{"compound": "trigonal Te", "space_group": "P3121", "system": "+1.2% uniaxial strain along [1-100]", "method": "PBEsol", "lowest zone-centre optic mode frequency (negative when imaginary) [cm⁻¹]": 80.27}
{"compound": "Al₂PAs", "space_group": "P3m1", "method": "PBE0", "computed electronic band gap [eV]": 3.10}
{"compound": "Pd₆GeSi₂", "space_group": "P-6", "method": "SevenNet-0 (machine-learned potential)", "VRH shear modulus G [GPa]": 25.14, "modulus of elasticity (Hill average) [GPa]": 71.56, "elastic stiffness constant C11 [GPa]": 196.3, "elastic stiffness constant C12 [GPa]": 147.5, "elastic stiffness constant C13 [GPa]": 140.8, "elastic stiffness constant C33 [GPa]": 161.7}
{"compound": "Ge₃SiO₈", "space_group": "Immm", "method": "HSE06+D3(BJ)", "computed electronic band gap [eV]": 4.41}
{"compound": "TaCrTiC", "space_group": "P-3m1", "system": "P = 15 GPa", "method": "PBEsol", "average volume per atom [Å^3/atom]": 12.2}
{"compound": "SnSiGe2", "space_group": "Cm", "system": "-3% biaxial strain in the (100) plane", "method": "GFN1-xTB (tight binding)", "strain energy per atom [meV per atom]": 16.51, "mean biaxial stress (tension positive) [GPa]": -3.243}
{"compound": "HfZr₃C₂N₂", "space_group": "Cm", "system": "under biaxial strain of -1.5% in the (001) plane", "method": "LDA", "strain energy per atom [meV per atom]": 10.71, "mean biaxial stress (tension positive) [GPa]": -9.538}
{"compound": "boron nitride (BN)", "space_group": "P-6m2", "system": "under biaxial strain of +0.8% in the (0001) plane", "method": "rev-vdW-DF2", "lattice parameter along the a axis [Å]": 2.531, "c [Å]": 6.480, "crystallographic density D_x [g/cc]": 2.293, "mean nearest-neighbour distance [Å]": 1.461, "shortest bond length from N to its first coordination sphere [Å]": 1.461, "largest N–ligand distance in the first coordination shell [Å]": 1.461, "experimental value": "unstrained BN (cubic (borazon), F-43m): density 3.45 g/cm³ (single crystal); unstrained BN (α-BN, graphite type, P-6m2): a = 2.504, c = 6.674 Å"}
{"compound": "Ta₂V₃CN₄", "space_group": "Amm2", "method": "revPBE", "near-Fermi-level density of states (DOS, window half-width ≈ 0.2 eV) [states/eV per atom]": 0.405}
{"compound": "NaAlSi", "space_group": "P4/nmm", "system": "-0.75% uniaxial strain along [001]", "method": "LDA", "average volume per atom [Å^3/atom]": 19.7, "experimental value": "unstrained NaAlSi (P4/nmm): volume 21.03 Å³/atom (diffraction)"}
{"compound": "barium iron tantalate (Ba₂FeTaO₆)", "space_group": "P4/mmm", "system": "collinear AFM, moments changing sign from one (100) plane to the next", "method": "PBE", "magnetic moment [μB per atom]": 0.00}
{"compound": "Cd₆As₃Sb", "space_group": "R-3m", "method": "PBEsol", "average volume per atom [Å^3/atom]": 26.3}
{"compound": "GeBi2Te4", "system": "sheet, +3% biaxial strain in its plane", "method": "r2SCAN", "EA [eV]": 4.58}
{"compound": "Hf2ZrSi3N8", "space_group": "P1", "system": "+2% biaxial strain in the (010) plane", "method": "PBEsol", "m_e* [m_0]": 1.04}
{"compound": "Sc₄GaN₅", "space_group": "R-3m", "method": "PBEsol", "remark": "doubtful: the gap is so narrow that the bands may be inverted", "m_e* [m_0]": 0.29}
{"compound": "Al3B5N4P4", "space_group": "Cm", "system": "-4.5% uniaxial strain along [100]", "method": "PBE+D3(BJ)", "largest Al–ligand distance in the first coordination shell [Å]": 2.392, "strain averaged over the two transverse directions [%]": 0.832}